Computed values

Crystal	Symmetry	Case	Theory	Remark	Calculated bandgap energy [eV]	observed
ScPtAuAl	F-43m, No. 216	-	HSEsol+SOC	-	0.00	-
SnTi3C2Se2	P3m1	-	SCAN	-	0.00	-
Al2TeS4	C2/m, No. 12	using the In2TeS4 cell parameters	HSE06+D3	-	2.20	-
KAuPSe3	C2/m, No. 12	+2.4% [100] uniaxial strain	LDA	-	0.97	unstrained KAuPSe3 (C2/m): band gap = 1.93 eV (powder, 295 K, diffuse reflectance absorption edge)
Ca2HfS4	Pbam, No. 55	-	GLLB-SC	-	2.84	-
urea (CH4N2O)	-	-	GW (G₀W₀@HSE06)	-	8.41	optical gap = 6.18 eV (optical data)
Ca2Mo2NO5	P4/mmm, No. 123	-	vdW-DF3-opt1	-	0.00	-
Mg6Te5Se	C2/m, No. 12	under +1.2% shear between [001] and [010]	PBEsol+D3(BJ)	-	0.45	-
Cd3Zn5S4Se4	P3m1, No. 156	P = 4 GPa	HSE06	-	1.87	-
Ta4Ga3Al	Pmm2	+1.5% uniaxial strain along [001], other dimensions held	HSE06	-	0.00	-
La3LuSc2O9	P3m1, No. 156	biaxially strained by -3% in the (0001) plane	HSE06	-	4.62	-
SiH4	C2/c, No. 15	P = 8 GPa	LDA	-	3.33	-
Sc4RuAu2Ga	R-3m, No. 166	-	SG4	-	0.00	-
Cu2HgSnS4	C2, No. 5	-	HSE06	-	0.72	Cu2HgSnS4 (I-42m): band gap = 0.9 eV (powder, diffuse reflectance)
SeBr3	Cm	at 1 GPa	sX-LDA	-	2.00	-
CdMg3Se4	I-42m, No. 121	-	WC	-	1.93	-
AgAuS	Ima2, No. 46	-	HSE06+D3(BJ)	-	0.71	-
In5GaAl2N2P6	Cm	+2% uniaxial strain along [001], other dimensions held	PBEsol	-	0.00	-
IrTeBr	R3m, No. 160	-	RS-DDH+SOC	-	1.48	-
Ti2MoCo6Al3	P4/mmm, No. 123	-	PBEsol+DMFT	-	0.00	-
Pb2MnTe4	R-3m, No. 166	-	PBEsol+DMFT	-	0.00	-
Ta6Mo	I4/mmm, No. 139	-	PBEsol	-	0.00	-
Al2Br3I3	P-6, No. 174	P = 3 GPa	LDA	-	1.71	-
In7Pb5	Pmm2, No. 25	-	HISS	-	0.00	-
N	R-3c	-	r2SCAN+D3(BJ)	-	7.64	N2 (Pa-3): optical gap = 8.5 eV (film, 6 K, VUV absorption)
NaMnSb2	P4/nmm, No. 129	-	EV93	-	0.00	-
zircon-type LuVO4	I41/amd	+3% biaxial strain in the (001) plane	HSE12s	-	4.88	unstrained LuVO4 (I41/amd): band gap = 3.8 eV (single crystal)
RhCo3Al4	P4/mmm, No. 123	+1.5% [001] uniaxial strain	SOGGA	-	0.00	-
tetragonal BiFeO3	-	-	DSH	doubtful: the step to a band edge, which was taken from another method's bands, may not hold here	3.58	-
CrSn2O6	P4_2/mnm, No. 136	-1.6% [110] uniaxial strain	LDA	-	0.00	-
C5H9NO6S	P-1, No. 2	-	PBEsol+D3(BJ)	-	3.01	-
Fe6PtPd	Cm	-	PBEsol+DMFT	-	0.00	-